zinc-blende AlAs (F-43m) (-3.6% uniaxial strain along [110], other dimensions held) was studied in PBEsol, where its calculated minimum direct energy gap equals 1.903 eV. When unstrained AlAs (zincblende, F-43m) is measured, the smallest direct gap is 3.03 eV (300 K, excitonic gap, photoluminescence). B1 baria (at 6 gigapascals) was studied in r2SCAN, where its calculated minimum direct energy gap equals 2.119 eV. As measured, BaO (NaCl type, Fm-3m) at ambient pressure has a smallest direct gap of 3.98 eV (single crystal, 2 K, direct gap at X point). Within GW (G0W0 from PBE), InAl2P2As (I-4m2, tetragonal) (biaxially strained by +3% in the (001) plane) is found to have a calculated minimum direct energy gap of 2.213 eV. Within WC, wurtzite boron monoarsenide (P6_3mc, hexagonal) is found to have a calculated minimum direct energy gap of 2.227 eV. As measured, BAs (F-43m) has a smallest direct gap of 4.12 eV (298 K, ellipsometry). Within GW (G0W0 from PBE), cubic lithium iodide ((001) biaxial strain, ε∥ = +1.5%, ε⊥ = 0) is found to have a calculated minimum direct energy gap of 5.963 eV. As measured, unstrained LiI (Fm-3m) has a band gap of 6.0 eV. Within PBEsol, gahnite (zinc aluminate) (+0.8% [001] uniaxial strain) is found to have a calculated minimum direct energy gap of 3.962 eV. Within HSEsol, rhombohedral silver bismuth diselenide (R-3m, rhombohedral) is found to have a calculated minimum direct energy gap of 1.230 eV. thallium bismuth diselenide (R-3m, rhombohedral) was studied in optB88-vdW, where its calculated minimum direct energy gap equals 0.224 eV. Within HSE06, rock salt magnesium selenide is found to have a calculated minimum direct energy gap of 3.631 eV. As measured, MgSe (zincblende, F-43m) has a band gap of 4.0 eV. Within HSE06, cubic trilithium bismuthide is found to have a calculated minimum direct energy gap of 1.655 eV. Within HSE06@PBE, Ga2AlP3 (P3m1, trigonal) is found to have a calculated minimum direct energy gap of 2.842 eV. frankdicksonite (barium difluoride) (+2.4% [001] uniaxial strain) was studied in GW (G0W0 from LDA), where its calculated minimum direct energy gap equals 10.04 eV. As measured, unstrained BaF2 (fluorite, Fm-3m) has a smallest direct gap of 11.0 eV (single crystal, Γ15-Γ1 interband transition, above exciton peak, reflection spectra). Within r2SCAN, nitratine (NaNO3) (R-3c) (at 7.5 GPa) is found to have a calculated minimum direct energy gap of 3.947 eV. Within PBEsol, wurtzite magnesium monosulfide (P6_3mc, hexagonal) is found to have a calculated minimum direct energy gap of 3.309 eV. Within HSE06, sulvanite Cu3NbSe4 (P-43m) is found to have a calculated minimum direct energy gap of 2.747 eV. When it is measured, the smallest direct gap is 2.45 eV (powder, optical absorption). MgZnO2 (P4/mmm, tetragonal) (biaxially strained by +1.6% in the (110) plane) was studied in GW (G0W0 from PBE), where its calculated minimum direct energy gap equals 4.335 eV. In experiments on MgZnO2 (alloy, P63mc), the band gap is 4.5 eV (film). GaAlN2 (R-3m) (+1.6% uniaxial strain along [0001]) was studied in r2SCAN, where its calculated minimum direct energy gap equals 3.417 eV. Within rSCAN, AlBNP (P3m1, trigonal) (-1% [11-20] uniaxial strain) is found to have a calculated minimum direct energy gap of 1.638 eV. SiGeO4 (Cmmm, orthorhombic) was studied in HSE06@PBE, where its calculated minimum direct energy gap equals 5.047 eV. Within PBE, rocksaline MgMoN2 (biaxially strained by +1% in the (0001) plane) is found to have a calculated minimum direct energy gap of 1.604 eV. Within PBE+D3(BJ), rock-salt BaS (Fm-3m) (-1% biaxial strain in the (001) plane) is found to have a calculated minimum direct energy gap of 2.191 eV. As measured, unstrained BaS (NaCl type, Fm-3m) has a smallest direct gap of 3.94 eV (single crystal, 2 K, direct gap at X point). TiSiC2 (P-4m2, tetragonal) was studied in LDA (VWN), where its calculated minimum direct energy gap equals 0.296 eV. Within r2SCAN, MgZnSSe (P3m1, trigonal) is found to have a calculated minimum direct energy gap of 2.315 eV. Within PBE0@PBE, Cd2HgS2Se (I-4m2, tetragonal) is found to have a calculated minimum direct energy gap of 1.832 eV.